Computed values

We ran r²SCAN on Cs2TlMoF6 in Fm-3m and found that its bulk modulus is 39 GPa.
When Ta2Os3Si in P6_3/mmc is calculated with r²SCAN, the crystal density is 17.48 g/cm3, the cohesive energy is 7.74 eV atom⁻¹ and the electronic density of states at the Fermi level N(EF) is 0.99 per eV per atom.
We ran r2SCAN+rVV10 on CaPt(OH)6 in P-31c and found that its net spin moment is 0.00 Bohr magnetons per atom.
We ran r2SCAN+rVV10 on Na2ThF6 in P321 and found that its crystal density is 5.66 g/cm3, its energy relative to the most stable decomposition products is -36 meV per atom and its cohesive energy is 5.42 eV atom⁻¹.
When KSnAs in P6_3mc is calculated with PBE, the average volume per atom is 32.7 Å³/atom. Measurements on KSnAs (P63mc) find a volume of 31.13 Å³/atom (diffraction).
We ran r²SCAN on Cu3FeO4 in P2_1/m and found that its average volume per atom is 10.8 Å³/atom.
When Sc2AuSi2 in I4/mmm is calculated with PBE, the net spin moment is 0.00 Bohr magnetons per atom.
We ran r²SCAN on Li4Pt5O12 in P-1 and found that its crystal density is 8.41 g/cm3, its energy relative to the most stable decomposition products is -7 meV per atom and its cohesive energy is 4.41 eV atom⁻¹.